Calculated properties

| compound | space group | system | method | remark | result | experimental value |
|---|---|---|---|---|---|---|
| CuClI(100) | P1̄ | 16.2 Å thick film | r2SCAN+D4+SOC | doubtful: it includes the strain energy of another functional's geometry | E_surf 0.32 J/m^2 | - |
| Cu2HfP2 | C2/m | - | r²SCAN | - | average volume per atom 15.2 Å³ per atom | - |
| CuBiSF₂(110) | Cmcm | 3.7 Å thick film | HISS+SOC | - | conduction band minimum below the vacuum level 3.27 eV | - |
| Rb₂ZrCl₄Br₂(101) | I4/m | 11.9 Å thick film | GGA-PBEsol | - | ionization potential (IP) 6.62 eV | - |
| Sc5Ir6Sn | C2/m | Ti substituting for Sc (site 2 of 3), 1 in 10 | BEEF-vdW | - | electronic density of states near the Fermi level (within about 0.4 eV) 0.363 states/eV per atom | - |
| La₂Pd₃AuSb₄ | P4̄m2 | neutral Sb-site vacancy (V_Sb) (site 2 of 3), 30-atom host supercell, chemical potentials taken from the elemental phases | r²SCAN | doubtful: the cell's symmetry or starting geometry may have kept it from a lower structure | formation energy E_f 0.96 eV | - |
| CsIn₃ | F222 | Ga atom occupying an In lattice site (Ga_In) (6-fold site), 1/18 substitution | HSE06 | - | calculated highest occupied to lowest unoccupied eigenvalue gap 0.189 eV | - |
| Fe₃Co₄NiB₄ | Cmm2 | neutral Fe-on-Co antisite (Fe_Co) (next to 4 B, 3 Co, 5 Fe and 3 Ni), calculated in a cell of 36 atoms | HSEsol | - | electronic density of states near the Fermi level (within about 0.4 eV) 0.245 states/eV per atom; spin polarization near the Fermi level -7.49 %; net spin magnetic moment per cell 44.37 μ_B; maximum site-projected spin moment 2.982 μ_B | - |
| Hf4CuZn3 | P4/mmm | - | r²SCAN | - | average volume per atom 17.4 Å³ per atom | - |
| ZnSe | P4₂/mnm | - | GGA-PBEsol | - | formation energy from the elements -0.62 eV per atom | ZnSe (F-43m): formation enthalpy -160 kJ/mol (298 K, thermochemical tables) |
| Al₂V₂O₇(001) | C2/c | 14.5 Å thick film | r2SCAN+D3(BJ)-ATM | - | conduction band minimum below the vacuum level 4.96 eV | - |
| MgRuNiAl | F4̄3m | - | optB88-vdW | doubtful: it includes the strain energy of another functional's geometry | formation energy from the elements -0.40 eV per atom | - |
| In₂Ga₂AsSb₃ | Amm2 | Sn atom occupying a Ga lattice site (Sn_Ga) (next to 4 Sb), 25% Sn-doped | r2SCAN+D3(BJ)-ATM | - | calculated highest occupied to lowest unoccupied eigenvalue gap 0.000 eV | - |
| InAuZrTe3 | P21/m | (010) surface, 8.1 Å film | HSE06 | - | calculated min. direct gap 1.189 eV | - |
| NaBeP | P4/nmm | (100) surface, 11.2 Å film | HSE06 | - | mean NN distance 2.402 Å; extent of the slab's atomic coordinates along the surface normal 9.741 Å; shortest interatomic distance 2.121 Å | - |
| Ti₂Al₅ | P1̄ | neutral Al-on-Ti antisite (Al_Ti), supercell of 28 atoms, under aluminum-rich conditions | GGA-PBEsol | - | formation energy E_f -0.53 eV | - |
| Hf₃S₂SeTe₃ | R3 | sheet, 1 monolayer | optB88-vdW | doubtful: it includes the strain energy of another functional's geometry | formation energy from the elements -1.20 eV per atom | - |
| RbH₃O₂ | Cc | P atom occupying an O lattice site (P_O) (3-fold site), 1/12 substitution | GGA-PBEsol | - | substitutional energy 5.17 eV | - |
| MnRuNiAl | F4̄3m | Co atom occupying a Ru lattice site (Co_Ru), 1/8 substitution | PBEsol+DMFT | - | largest screened d-shell local moment in the paramagnetic phase 3.451 μ_B; largest equal-time local magnetic moment of any d shell 3.637 μ_B | - |
| Ba₃HfFe₂O₉ | P3̄m1 | - | HSE06 | - | maximum site-projected spin moment 3.766 μ_B | - |
| CaIr₂O₆ | P3̄1m | - | GGA-PBEsol | doubtful | average volume per atom 12.7 Å³ per atom | - |
| MgHgI₂ | R3̄m | - | LDA | - | direction-averaged hole mass mh (harmonic mean) 1.421 mₑ | - |
| Hf2VS3Se3 | Cm | sheet, 1 layer | HSE06+D3(BJ) | doubtful | calculated band gap 0.44 eV | - |
| Ag₃CuIn₄Te₈ | P4̄ | Bi atom occupying a Te lattice site (Bi_Te) (next to 1 Ag, 1 Cu and 2 In), 1/16 substitution | HSE06 | - | calculated largest Eg near the Fermi energy 0.544 eV; calculated highest occupied to lowest unoccupied eigenvalue gap 0.000 eV | - |
| Ca₂RuRhO₆(110) | C2/m | 11.9 Å thick film | HSE06 | - | magnetic moment 0.30 Bohr magnetons per atom | - |
| Sr₂MgRh₄Ge₃ | P4̄m2 | neutral Ge-site vacancy (V_Ge) (5-fold site), 30-atom host supercell, chemical potentials taken from the elemental phases | HSE06 | doubtful: it includes the strain energy of another functional's geometry | formation energy E_f 3.25 eV | - |
| Ca₂SiO₄(010) | C2/c | 11.0 Å thick film | LDA | - | calculated band gap 3.65 eV | - |
| Ti₄ZnInO₂ | P6̄m2 | neutral Zn-on-Ti antisite (Zn_Ti) (site 2 of 2), calculated in a cell of 32 atoms | r²SCAN | - | electronic density of states near the Fermi level (within about 0.4 eV) 0.604 states/eV per atom | - |
| Tl₂HSBr | - | (100) film, roughly 12 angstroms thick, using the ordered phase's crystallographic axes | r²SCAN | - | calculated min. direct gap 2.479 eV | - |
| ZnCdHg₃STe₄ | Cm | - | PET-OMat-S (machine-learned potential) | - | highest Γ-point phonon frequency of the simulation cell 271.1 cm-1 | - |
| Sc₄ZrRh₅(110) | P4/mmm | 9.1 Å thick film | BEEF-vdW | doubtful | electronic density of states near the Fermi level (within about 0.2 eV) 0.653 states/eV per atom | - |
| BaCaZnAs₂(110) | Cmc2₁ | 16.7 Å thick film | PET-OMat-S (machine-learned potential) | - | E_surf 0.72 J/m^2 | - |